Computed values

## tetragonal AuHf2Ni2 (P4/mbm, tetragonal), (100) biaxial strain, ε = -3%
SG4 results
volume: 15 Å^3/atom

## high cristobalite (O2Si), under uniaxial strain of +1.5% in the [111] direction
GGA-PBEsol results
volume: 17 Å^3/atom
experiment: unstrained O2Si (Fd-3m): volume = 15.04 Å³/atom (diffraction)

## SrCoSb (P63/mmc)
SevenNet-0 (machine-learned potential) results
volume: 26 Å^3/atom

## orthorhombic CrTaTi (Imma, orthorhombic)
HSEsol results
volume: 15 Å^3/atom

## orthorhombic Ag5Pd5Sn2 (Pmmm, orthorhombic), 67% unlike-species pairs, Pmmm ordering
r²SCAN results
volume: 17 Å^3/atom

## tetragonal CCr2PtW (P4/mmm, tetragonal), (001) biaxial strain, ε = +0.5%
GGA-PBEsol results
volume: 12 Å^3/atom

## orthorhombic Al4CoLa (Cmcm, orthorhombic)
GGA-PBEsol results
volume: 18 Å^3/atom
experiment: Al4CoLa (Pmma): volume = 18.40 Å³/atom (diffraction)

## monoclinic ordered Cd0.2Zn0.8Se0.6Te0.4 (Cm, monoclinic)
Stillinger-Weber (force field) results
volume: 26 Å^3/atom

## monoclinic ordered In0.5Al0.5P0.5As0.5 (Cm, monoclinic)
MACE-MPA-0 (machine-learned potential) results
volume: 25 Å^3/atom

## monoclinic ordered In0.4Al0.6N (C2/m, monoclinic)
PET-MAD-S 1.6+D3(BJ) (machine-learned potential) results
volume: 10 Å^3/atom

## tetragonal AgCu6Pt (P4/mmm, tetragonal)
r²SCAN results
volume: 13 Å^3/atom

## monoclinic Cd3PbS4 (Cm, monoclinic)
GGA-PBEsol results
volume: 26 Å^3/atom

## tetragonal BaBi2Zn2 (I4/mmm, tetragonal), under uniaxial strain of +1% in the [110] direction
r²SCAN results
volume: 28 Å^3/atom

## trigonal CeMgNi2P2 (P-3m1, trigonal)
r²SCAN+rVV10 results
volume: 15 Å^3/atom

## tetragonal ordered BaCoSi0.25Ge0.75 (I4mm, tetragonal), (001) biaxial strain, ε = -0.5%
GGA-PBEsol results
volume: 25 Å^3/atom

## wolframite NiO4W
r²SCAN results
remark: not the ground state
volume: 11 Å^3/atom
experiment: volume = 10.65 Å³/atom (diffraction)